DFT results

- MgCdSi2As4 in I-4, tetragonal: HSEsol computed direct gap Eg^dir 1.78 eV, mass per unit volume 4.43 g/cc, formation energy with respect to competing phases -2 meV atom⁻¹
- LiGe3AsTe5 in R3m, rhombohedral: r2SCAN+rVV10 net magnetization 0.00 μB per atom
- BaSiN2 in Cmce, orthorhombic: HSE06 hybrid DFT computed energy gap 4.15 eV [lab value: band gap 4.1 eV (powder, diffuse reflectance)]
- (001)-oriented BaCuBr3 surface in Pnma, orthorhombic: r2SCAN+rVV10 surface energy per unit area 0.19 J m-2
- Ti6BAs2 in P-62m, hexagonal: r2SCAN meta-GGA mass per unit volume 5.59 g/cc, formation energy with respect to competing phases -45 meV atom⁻¹, crystal binding energy relative to isolated atoms 5.33 eV atom⁻¹, total DOS at the Fermi energy 0.35 per eV per atom
- Li2SrSiTe4 in I-42m, tetragonal: HSE06+D3 volume per atom 27.7 Å^3/atom
- Zn2Te3O8 in C2/c: HSE06+D3 volume per atom 14.3 Å^3/atom [lab value: volume 14.82 Å³/atom (diffraction)]
- (100)-oriented PtAu2Sn4 surface in C2/m, monoclinic: RPBE vacuum work function 4.19 eV
- (10-1)-oriented Ba4Ag3In surface in Pm, monoclinic: r2SCAN meta-GGA surface energy per unit area 0.45 J m-2
- (40-1)-oriented Ca2CdAs2 surface in Cm, monoclinic: r2SCAN meta-GGA (remark: may be polar) surface energy per unit area 0.77 J m-2
- CoAl2O4 (cobalt aluminum oxide) in Fd-3m, cubic, (100) surface plane: HSE06, as a correction to r2SCAN+rVV10 ionisation potential at the HSE06 level 5.48 eV, electron affinity χ of the lowest-energy surface calculated with HSE06 0.39 eV
- AgBiO2 in P2_1/m, monoclinic, elements: metals: r2SCAN meta-GGA energy cost of the most favourable interchange of two atoms of different species 1.91 eV